K3BrO (Pm-3m) by r2SCAN → atomic volume 28 Å3/atom
CoAl5 (P2/m, #10) by PBEsol → atomic volume 14 Å3/atom
rock-salt SnTe (Fm-3m) by PBE → atomic volume 33 Å3/atom [expt.: volume 31.55 Å³/atom (diffraction)]
CSi7 (P3m1, #156) by LDA → atomic volume 17 Å3/atom
rutile magnesium fluoride (P42/mnm, #136) by PBE → atomic volume 12 Å3/atom [expt.: volume 10.87 Å³/atom (diffraction)]
rock-salt LaS (Fm-3m) by r2SCAN → atomic volume 26 Å3/atom [expt.: volume 24.24 Å³/atom (diffraction)]
ScP2 (P6/mmm, #191) by PBEsol → atomic volume 16 Å3/atom
rock-salt tin arsenide, P = 1.5 GPa by PBEsol → atomic volume 23 Å3/atom
YCo2Si2 (I4/mmm, #139) by PET-OMAD-S (machine-learned potential) → atomic volume 14 Å3/atom
carbon (Fd-3m, #227), P = 10 GPa by PET-OMAD-S (machine-learned potential) → atomic volume 5 Å3/atom [expt.: C (Fd-3m) at ambient pressure: volume 5.67 Å³/atom (313 K, diffraction)]
KTlO2 (R-3m, #166) by PET-MAD-S 1.6 (machine-learned potential) → atomic volume 16 Å3/atom
3C-gallium phosphide by PBE → atomic volume 21 Å3/atom [expt.: volume 20.24 Å³/atom (diffraction)]